Simulation summary

* CuSnAsSb (R3m, #160): r²SCAN theoretical density 5.956 g cm⁻³, average distance from each atom to its closest neighbor 2.522 Å, lattice parameter a 4.152 Å, c lattice constant 21.23 Å, average distance from the Cu site to its 4 nearest neighbors 2.480 Å
* RbNa2H2F (I4/mmm): SevenNet-l3i5 (machine-learned potential) mean atomic volume 18.4 Å³/atom
* V2SiSb3 (P-4m2, #115): GGA-PBEsol basal-plane resistivity scaling figure of merit (ρ0λ) 24.37 10⁻¹⁶ Ω m², ρ0 × λ (∥ c) 31.80 10⁻¹⁶ Ω m², VRH Poisson's ratio 0.257, polycrystalline longitudinal sound velocity 5.265 km/s, transverse wave speed cT in a polycrystalline solid 3.012 km/s, θD from elastic constants 379.6 K
* rhombohedral antimony (R-3m, #166), strained +1.12% in shear between [1-100] and [0001]: optB88-vdW (remark: without LO-TO splitting) ω_max(Γ) 149 cm^-1; vs lab value: unstrained Sb (rhombohedral beta-phase (grey arsenic type), R-3m): highest zone-centre phonon = 149.2 cm⁻¹ (Raman spectroscopy)
* GaAlTeS (P3m1), -2.4% biaxial strain in the (0001) plane: HSE06+D3(BJ) computed minimum direct band gap 1.602 eV
* AlSiP (P3m1, #156), -3% uniaxial strain parallel to [0001]: r²SCAN mean atomic volume 20.1 Å³/atom
* InAu2Sb (Pm, #6): HSEsol+SOC (remark: doubtful: it relaxed to a cell whose proportions differ from the given one's by over 8%) computed energy gap 0.00 eV
* Mg3Zn2Se5 (I-4m2, #119), +1% uniaxial strain parallel to [110]: GGA-PBEsol computed energy gap 1.82 eV
* B2Cl3I3 (P-6, #174): rVV10 average electron effective mass 2.05 m0
* FeO (iron(II) oxide) (Cmc21, #36), cell parameters taken from CoO: GGA-PBEsol average distance from each atom to its closest neighbor 2.076 Å, average distance from the Fe site to its 4 nearest neighbors 2.163 Å
* InCdBiCl6 (P312, #149): HSE softest optical mode frequency at q = 0 (negative if unstable) 34.72 cm^-1
* HfZrTiS6 (P3m1), -1.5% uniaxial strain along [11-20]: r²SCAN+D3(BJ) energy relative to the unstrained structure 2.186 meV/atom, stress along the uniaxial loading direction (positive for tension) -2.205 GPa
* CaB2ZrO6 (R-3c, #167): MACE-MPA-0 (machine-learned potential) shear modulus (VRH average) 44.78 GPa, isotropic Young's modulus in the Voigt–Reuss–Hill (VRH) scheme 117.8 GPa, C11 213.4 GPa, C12 73.18 GPa, C13 64.88 GPa, C33 144.9 GPa
* Hg2Zn4S5Se (R3m, #160): r²SCAN hole eff. mass (directional harmonic avg.) 0.393 m0
* InGa6P7 (Imm2, #44), (001) in-plane biaxial strain of +2.4%, no out-of-plane cell relaxation: r²SCAN computed energy gap 1.62 eV
* SrCaCu2Ga2 (P-3m1, #164): HSE formation energy per atom -0.28 eV per atom